Computed values

PBEsol predicts that tetragonal Mn2PtPd5 (No. 123) (+1.6% biaxial strain in the (110) plane, other dimensions held) has a calculated band gap of 0.00 eV. LDA predicts that orthorhombic Ni2OSI2 (No. 25) (+2.4% shear strain between [010] and [001]) has a calculated band gap of 0.00 eV. Experimentally, Pd2Si (P-62m) at ambient pressure has a band gap of 0 eV (a metal, no gap). rev-vdW-DF2 predicts that Fe2P-type dipalladium silicide (at 5 GPa) has a calculated band gap of 0.00 eV. revPBE predicts that tetragonal Ce2InO2 (No. 139) has a calculated band gap of 0.00 eV. LDA gives trigonal GeSi5C6 (No. 156) (+3% uniaxial strain along [11-20]) a calculated band gap of 1.25 eV. PBEsol gives rhombohedral InAlCdO4 (No. 160) (on the lattice of InAlZnO4) a calculated band gap of 1.31 eV. In experiments on LaScO3 (Pnma), the band gap is 6.0 eV (onset of optical conductivity). r2SCAN+rVV10 gives orthorhombic LaScO3 (Pnma) a calculated band gap of 4.50 eV. When Sr3NBi (Pm-3m) is measured, the optical gap is 0.89 eV (at an unstated temperature, by diffuse reflectance, on a powder). HSEsol predicts that cubic Sr3NBi (No. 221) has a calculated band gap of 0.90 eV.